First-principles data

compound & symmetry & case & functional & remark & result & measured \\
\hline
TiIn$_2$MgO$_6$ & R3, No. 146 & - & RPA@r2SCAN & - & energy of formation -2.48 eV per atom & - \\
RhAlMo$_2$ & P4/mmm, No. 123 & - & r2SCAN & - & density of states within about 0.2 eV of the Fermi level 0.577 states/eV per atom; mean Fermi velocity 3.592 10⁵ m/s; Drude plasma energy (mean over directions) 5.024 eV; Drude plasma energy (in the basal plane) 5.393 eV; Drude plasma energy (along c) 4.189 eV; resistivity times mean free path, ρλ (mean over directions) 10.43 10⁻¹⁶ Ω m² & - \\
perovskite AlTi$_3$C & - & uniaxially strained by +2.25% along [110], zero transverse strain & SCAN & - & density of states within about 0.2 eV of the Fermi level 0.600 states/eV per atom; energy relative to the unstrained cell 7.290 meV/atom; uniaxial stress, positive in tension 5.932 GPa & - \\
ordered CsCd$_{0.5}$Mg$_{0.5}$IBr$_2$ & I4/mmm, No. 139 & - & r2SCAN & - & static permittivity 14.8 & - \\
RhAl6Ge2 & P-62m & - & PBEsol & - & volume 16.3 Å³ per atom & - \\
Ti3Zn2Ga & P4/mmm & +0.75% biaxial strain in the (001) plane & PBEsol & without LO-TO splitting & top optical phonon 262 cm⁻¹ & - \\
PbV$_5$ & Cmmm, No. 65 & - & PET-OMat-S (machine-learned potential) & - & shear modulus (Hill average) 64.58 GPa; Young's modulus (Hill average) 169.4 GPa; Poisson's ratio (Hill average) 0.312; longitudinal speed of sound in a polycrystal 5.285 km/s; transverse speed of sound in a polycrystal 2.765 km/s; elastic Debye temperature 372.3 K & - \\
δ-GaSe & P63mc & -1% uniaxial strain along [1-100] & GLLB-SC & - & calculated smallest direct gap 1.877 eV & GaSe (P63mc): band gap = 3.5 eV (film, 1 layer, 77 K, scanning tunnelling spectroscopy) \\